Crystal  Symmetry  Case  Theory  Remark  Result  experimental value
rhombohedral ordered InGa<sub>0.5</sub>Al<sub>0.5</sub>O<sub>3</sub>  R3, No. 146  -  PBE  -  bulk elastic modulus 163 GPa  -
GaAlO3  Cm  at 6 GPa  PBE+D3(BJ)  -  theoretical smallest valence-to-conduction band gap at the same k-point 3.681 eV  GaAlO3 (alloy, R-3c): band gap = 6.45 eV (film, XPS energy-loss onset)
Al2PAs  Cm  +1.6% biaxial strain in the (001) plane, other dimensions held  PBE  -  avg. NN distance r<sub>NN</sub> 2.432 angstrom; shortest P nearest-neighbour distance 2.410 angstrom; longest P–X distance (X = first-shell neighbor) 2.433 angstrom  -
tetragonal Ti<sub>5</sub>CN<sub>4</sub>  I4/m, No. 87  -  LDA  -  density of states within about 0.2 eV of the Fermi energy 0.364 states/eV per atom  -
orthorhombic Pd<sub>4</sub>Ni<sub>2</sub>Ge<sub>3</sub>  Amm2, No. 38  -  PET-OMat-S (machine-learned potential)  -  bulk elastic modulus 154 GPa  -
monoclinic ordered Hf<sub>1.5</sub>Zr<sub>0.5</sub>CN  C2/m, No. 12  +1.2% biaxial strain in the (001) plane  PBE  -  longest Zr–X distance (X = first-shell neighbor) 2.355 angstrom; strain perpendicular to the (001) plane -0.584 %  -
monoclinic Ti<sub>2</sub>TaCo<sub>3</sub>  Cm, No. 8  -0.8% uniaxial strain along [001]  r²SCAN  -  cell volume per atom 13.3 Å³/atom  -
orthorhombic Ga<sub>2</sub>AlN<sub>3</sub>  Immm, No. 71  +1% uniaxial strain along [001]  HSE06@PBE  -  theoretical smallest valence-to-conduction band gap at the same k-point 2.469 eV  Ga2AlN3 (alloy, P63mc): band gap = 4.09 eV (film, photoluminescence peak)
rhombohedral ordered CoSi<sub>0.25</sub>Ge<sub>0.75</sub>  R3, No. 146  +2% biaxial strain in the (0001) plane  PBEsol  -  cell volume per atom 11.9 Å³/atom  -
orthorhombic ordered Si<sub>0.375</sub>Ge<sub>0.625</sub>  Pmm2, No. 25  +0.75% biaxial strain in the (100) plane  PBEsol  -  elastic strain energy 1.310 meV per atom; mean biaxial stress (tension positive) 1.304 GPa  -
PtGe2  Pnnm  +0.5% biaxial strain in the (100) plane  PBE  -  cell volume per atom 18.3 Å³/atom  unstrained PtGe2 (Pnnm): volume = 17.39 Å³/atom (diffraction)
orthorhombic InAl<sub>2</sub>Sb<sub>2</sub>As  Imm2, No. 44  -  PBEsol  -  E<sub>f</sub> -0.15 eV/atom  -
MgCdSn2O6  R3  -1.5% biaxial strain in the (11-20) plane  PBE  -  strain perpendicular to the (11-20) plane 1.134 %  -
rhombohedral magnesium metastannate (MgSnO<sub>3</sub>)  R32, No. 155  -  r²SCAN+rVV10  -  effective mass of electrons 0.29 mₑ  -
tetragonal InBAs<sub>2</sub>  P-4m2, No. 115  +4.5% biaxial strain in the (001) plane  PBEsol+D3(BJ)  -  density of states within about 0.2 eV of the Fermi energy 0.041 states/eV per atom; elastic strain energy 29.67 meV per atom; mean biaxial stress (tension positive) 5.184 GPa  -
orthorhombic CsGeI<sub>2</sub>Br  Pmmm, No. 47  -  GLLB-SC  -  hole conductivity effective mass (directional harmonic mean) 0.412 mₑ  -
tungsten diselenide (WSe<sub>2</sub>)  -  ultrathin sheet, +0.5% biaxial strain in its plane  GFN1-xTB (tight binding)  -  theoretical VBM–CBM gap 1.96 eV  -
tetragonal ordered Hf<sub>0.2</sub>Ti<sub>0.8</sub>N  I4/m, No. 87  +3% uniaxial strain along [001], other dimensions held  MACE-MPA-0 (machine-learned potential)  -  elastic strain energy 13.31 meV per atom; axial stress under uniaxial loading (tensile positive) 13.19 GPa  -
tetragonal Ir<sub>3</sub>Ag<sub>3</sub>Sb<sub>2</sub>  P4mm, No. 99  -  r²SCAN  -  density of states within about 0.2 eV of the Fermi energy 0.430 states/eV per atom  -
Eu2GaAl3  R-3m  -  PBE  -  magnetization M 2.32 μB per atom  -
L21 TiCo<sub>2</sub>Mn  -  -  r²SCAN  doubtful  Debye temperature Θ<sub>D</sub> from the average sound velocity 518.9 K  -
monoclinic Ag<sub>2</sub>MnSn<sub>2</sub>F<sub>14</sub>  C2/m, No. 12  -  PBE+U  -  maximum atom-resolved spin moment 4.530 Bohr magnetons  -
trigonal CdMnS<sub>2</sub>  P3m1, No. 156  -  r²SCAN  not the ground state  magnetization M 1.25 μB per atom  -
orthorhombic B<sub>2</sub>Al<sub>3</sub>AsSb<sub>4</sub>  Imm2, No. 44  -  PBE+D3  -  E<sub>f</sub> 0.18 eV/atom  -